Simulation summary

With HSE06 hybrid DFT, we obtain for SbAs3Te6 [P21/m] (+3.6% biaxial strain in the (001) plane) a theoretical band-gap energy of 0.59 eV.
With DFT (PBEsol), we obtain for MgCd3O4 [Cmmm] a cell volume per atom of 12.2 Å3/atom.
Calculations on L10 NiFe (at 4 GPa) with DFT-LDA yield a magnetization M of 1.54 μB per atom. Experiment gives Fe0.5Ni0.5 (alloy, Fm-3m) at ambient pressure a saturation moment per atom of 1.65 μB (magnetisation).
With r2SCAN meta-GGA, we obtain for SnRh2Np2 [P4/mbm] (+1% uniaxial strain along [001]) a theoretical band-gap energy of 0.00 eV.
With r2SCAN meta-GGA, we obtain for Pd2Cu7La3 [R-3m] a cell volume per atom of 17.4 Å3/atom.
With rev-vdW-DF2, we obtain for Hf3S2Te4 [P3m1] a cell volume per atom of 27.2 Å3/atom.
With r²SCAN+D3(BJ), we obtain for C9H8BrNO2 [P-1] a theoretical Eg^dir of 2.100 eV.
Calculations on Zn5SeTe4 [I-4m2] with Stillinger-Weber (force field) yield a bulk elastic modulus of 59 GPa.